Calculated properties

(001)-oriented TiO<sub>2</sub> surface (space group Pnma, no. 62), 18.0 Å thick
functional: PBEsol+U
IP: 6.6 eV
experimental value: TiO2 (P42/mnm): ionisation energy 7.57 eV (single crystal, (001) face, UPS work function plus XPS valence-band edge)

(110)-oriented zinc-blende SnGe surface, hydrogen-terminated film, 8.8 Å thick
functional: rev-vdW-DF2
IP: 4.7 eV